At the DFT-r2SCAN level, Y<sub>2</sub>C<sub>3</sub>N<sub>6</sub> (space group C2/m) ((001) biaxial strain, ε = +1.2%) shows a longest distance from C to its first shell of neighbours of 1.242 Å and a strain normal to the (001) plane of -0.415 %. At the MACE-MPA-0 (machine-learned potential) level, ordered Nb<sub>0.5</sub>Ta<sub>1.5</sub>C (space group C2/m) ((001) biaxial strain, ε = +1.5%) shows an energy relative to the unstrained cell of 9.492 meV/atom and a mean in-plane stress, positive in tension of 7.052 GPa. At the HSE06+D3 level, AlPSnS (space group P3m1) shows a calculated band gap of 1.65 eV. According to MS1, Sc3As2Se (space group P-3m1) has a volume of 20.8 Å³ per atom. According to DFT-r2SCAN, NaYSSe (space group R3m) has a volume of 24.0 Å³ per atom. According to PET-OMAD-S (machine-learned potential), Pb<sub>5</sub>HgSeTe<sub>5</sub> (space group P3m1) has an elastic constant C11 of 16.07 GPa, an elastic constant C12 of 76.60 GPa, an elastic constant C13 of 37.07 GPa, an elastic constant C33 of 55.70 GPa and an elastic constant C44 of -32.80 GPa. At the DFT-PBEsol level, Ce<sub>2</sub>CuRuSi<sub>2</sub> (space group P-4m2) ((001) biaxial strain, ε = +0.75%) shows a strain normal to the (001) plane of -0.673 %. At the DFT-HSE06 level, Ni3Au3Ga2 (space group Pmmm) shows an elastic Debye temperature of 240.3 K. According to HSE06+D3, In<sub>2</sub>GaSe<sub>2</sub>S (space group P3m1) (pressure: 1 GPa) has a hole mass (harmonic mean over directions) of 0.313 m_e. At the rev-vdW-DF2 level, SnPt<sub>3</sub>Te<sub>8</sub> (space group P-3m1) shows a volume of 26.4 Å³ per atom. At the DFT-r2SCAN level, hexagonal Laves phase YOs<sub>2</sub> (under biaxial strain of +3.6% in the (0001) plane, other dimensions fixed) shows a calculated band gap of 0.00 eV. As measured, unstrained YOs2 (P63/mmc) has a band gap of 0 eV (a metal, no gap). At the PET-MAD-S 1.6 (machine-learned potential) level, PbSn<sub>2</sub>HgTe<sub>4</sub> (space group Cmmm) shows an energy of formation of -0.29 eV per atom.